DFT results

Pb2VO2(SeO3)2Cl (P21) was studied in HSE06, where its calculated electronic band gap equals 2.71 eV. Measurements on Pb2VO2(SeO3)2Cl (monoclinic) find a band gap of 2.41 eV.
MnP-type NiSi (Pnma) was studied in revPBE+D3, where its elastic constant C33 equals 242 GPa, its elastic constant C44 equals 128 GPa and its elastic constant C66 equals 153 GPa.
szomolnokite (FeSO4·H2O) (C2/c) was studied in HSEsol, Reuss's bound, as under hydrostatic pressure, where its bulk elastic modulus equals 48 GPa. Experimentally, it has a bulk modulus of 45.2 GPa (high-pressure XRD).
Within r²SCANh, HoPt3 (Pm-3m) is found to have a cell length a of 4.066 Å. In experiments on HoPt3 (Pm-3m), a = 4.058 Å (ordered Cu3Au type).
Within r2SCAN, CsCl-type ScPt is found to have a ΔE_f of -1.31 eV per atom. In the lab, it shows a formation enthalpy of -209.6 kJ/mol.
Within BLYP, NaFeO2 (Pna21) is found to have a mean atomic volume of 14.2 Å3/atom. Measurements on it find a volume of 13.60 Å³/atom (diffraction).
Within revTPSS, Ni2B (I4/mcm) is found to have a ΔE_f of -0.35 eV per atom. In the lab, it shows a formation enthalpy of -63.8 kJ/mol (tetragonal, 298 K).
Sr-åkermanite (Sr2MgSi2O7) was studied in HSE06, where its mean atomic volume equals 13.9 Å3/atom. Experiment gives it a volume of 13.81 Å³/atom (293 K, diffraction).
Co2Al5 (P63/mmc) was studied in r2SCAN, where its mean atomic volume equals 13.5 Å3/atom. Experimentally, it has a volume of 13.67 Å³/atom (diffraction).
Within optB86b-vdW, spinel MnV2O4 is found to have a ΔE_f of -2.19 eV per atom.
AlB2-type MgB2 was studied in LDA, where its elastic constant C33 equals 279 GPa, its elastic constant C44 equals 79.0 GPa and its elastic constant C66 equals 193 GPa.
La5Si3 (I4/mcm) was studied in BLYP, where its mean atomic volume equals 29.9 Å3/atom. Experimentally, it has a volume of 28.05 Å³/atom (diffraction).